{"compound": "RbLaAsCl", "space_group": "R3m", "system": "+1% biaxial strain in the (0001) plane", "method": "DFT-PBEsol", "volume [Å³ per atom]": 33.1}
{"compound": "Ta3Co3GeSi2", "space_group": "P-6", "method": "SevenNet-l3i5 (machine-learned potential)", "volume [Å³ per atom]": 13.7}
{"compound": "ScInO3 (scandium indium oxide)", "space_group": "R32", "system": "+0.5% uniaxial strain along [1-100]", "method": "DFT-PBEsol", "volume [Å³ per atom]": 12.2}
{"compound": "AgCoO2", "space_group": "R-3m", "method": "PET-OMat-S+D3(BJ) (machine-learned potential)", "volume [Å³ per atom]": 10.9}
{"compound": "K3LaCl6 (potassium lanthanum chloride)", "space_group": "Fm-3m", "method": "vdW-DF-cx", "volume [Å³ per atom]": 36.8}
{"compound": "PbSnO2Se", "space_group": "P4/mmm", "method": "DFT-PBEsol", "volume [Å³ per atom]": 18.1}
{"compound": "rock salt HfC", "system": "at 15 GPa", "method": "DFT-PBEsol", "volume [Å³ per atom]": 11.6}
{"compound": "2H-ScCuO2", "space_group": "P6_3/mmc", "system": "+0.8% biaxial strain in the (0001) plane", "method": "PET-OMat-S (machine-learned potential)", "volume [Å³ per atom]": 13.2, "experiment": "unstrained ScCuO2 (P63/mmc): volume = 12.77 Å³/atom (100 K, diffraction)"}